First-principles data

Mg3CdZn3O7 [R3m], +2.4% biaxial strain in the (0001) plane; hybrid DFT (HSE06); computed band gap 2.16 eV
monoclinic XeC2O4F2 [C2/m, #12]; HSE12; computed Eg^dir 5.431 eV
trigonal ordered Mg0.25Zn0.75S0.75Te0.25 [P3m1, #156], +6.75% [0001]/[1-100] shear strain; hybrid DFT (HSE06); computed band gap 1.33 eV
tetragonal AuRhNb [I4mm, #107]; MACE-MPA-0 (machine-learned potential); E_f -0.31 eV atom⁻¹
C6H10Cl4N4Pt [P-1], at 1.5 GPa; r2SCAN+D3(BJ); computed band gap 2.57 eV
MnNbZn6 [P4/mmm]; DFT (r2SCAN); D(E) averaged from about 0.2 eV below to about 0.2 eV above EF 0.367 states/eV per atom; degree of spin polarisation around EF -18.38 %; largest local spin magnetic moment μ_spin 3.568 Bohr magnetons
monoclinic Cu2Ba3P4 [C2/m, #12]; DFT (PBEsol); average nearest-neighbor distance at the 3-coordinate Cu site 2.307 Å
monoclinic Ga2Mn2Y2B [C2/m, #12], (100) in-plane biaxial strain of +0.5%; DFT (PBEsol); D(E) averaged from about 0.2 eV below to about 0.2 eV above EF 0.612 states/eV per atom; E_strained − E_unstrained 0.522 meV/atom; half-trace of the in-plane stress tensor (compression negative) 1.009 GPa
rhombohedral Ag6Ta7 [R-3m, #166]; DFT (PBEsol); E_f 0.39 eV atom⁻¹
α-O [C2/m, #12], under 3 GPa pressure; HSE06+D3; computed band gap 3.57 eV
delafossite CuYO2 [R-3m, #166]; DFT (PBEsol); Voigt–Reuss–Hill shear modulus 35.56 GPa; polycrystalline Young's modulus (Hill) 97.63 GPa; elastic stiffness coefficient c11 189.6 GPa; elastic stiffness coefficient c12 68.97 GPa; elastic stiffness coefficient c13 95.39 GPa
Pb3CdSe4 [I4/mmm]; DFT (r2SCAN) (remark: doubtful: two programs disagree under PBEsol); optical constant k at λ = 589 nm 1.526
MoGa12 [Im-3]; PET-OMat-S (machine-learned potential); E_f -0.03 eV atom⁻¹
InS [Pnnm]; DD-RSH-CAM; computed band gap 2.57 eV [lab value: band gap = 1.9 eV (single crystal, 300 K, optical measurements)]
orthorhombic CH3Cl [Cmc2_1, #36], under 1.5 GPa pressure; r2SCAN+rVV10; computed band gap 6.13 eV
rhombohedral Sn3MgS4 [R-3m, #166], lattice parameters set to MgPb3S4 values; DFT (PBEsol); D(E) averaged from about 0.2 eV below to about 0.2 eV above EF 0.033 states/eV per atom
hexagonal TiSc2O [P6_3/mmc, #194], lattice parameters set to Sc2ZrO values; DFT (LDA); D(E) averaged from about 0.2 eV below to about 0.2 eV above EF 0.946 states/eV per atom
rhombohedral Zn2Cd5Se7 [R3m, #160], (0001) in-plane biaxial strain of +1.5%; hybrid DFT (HSE06); a-axis lattice constant 4.310 Å; lattice constant c 72.50 Å; calculated density 5.319 g/cc; average nearest-neighbor distance 2.588 Å; smallest first-neighbour distance of selenium 2.464 Å; distance from Se to its farthest first-shell neighbor 2.662 Å
A15 SnV3; hybrid DFT (HSE06); D(E) averaged from about 0.2 eV below to about 0.2 eV above EF 0.806 states/eV per atom
trigonal AsAlNSb [P3m1, #156], lattice parameters set to InAlNSb values; DFT (PBEsol); D(E) averaged from about 0.2 eV below to about 0.2 eV above EF 0.338 states/eV per atom
orthorhombic ordered InAs0.4Sb0.6 [Immm, #71]; DFT (r2SCAN); cell volume per atom 26.1 Å^3/atom
In5GaN2As4 [Cm], -3% biaxial strain in the (010) plane; PET-OMAD-S (machine-learned potential); E_strained − E_unstrained 15.32 meV/atom; half-trace of the in-plane stress tensor (compression negative) -3.577 GPa
orthorhombic Hg2Ba [Imma, #74]; BEEF-vdW (remark: doubtful); computed band gap 0.00 eV
tetragonal Ni3Pt4Pd [I4/mmm, #139]; PET-OMat-S (machine-learned potential); elastic stiffness coefficient c44 95.89 GPa; Poisson's ratio (Voigt–Reuss–Hill average) 0.340; polycrystalline longitudinal elastic wave velocity vl 4.397 km/s; polycrystalline shear wave velocity 2.166 km/s; θD^el 301.3 K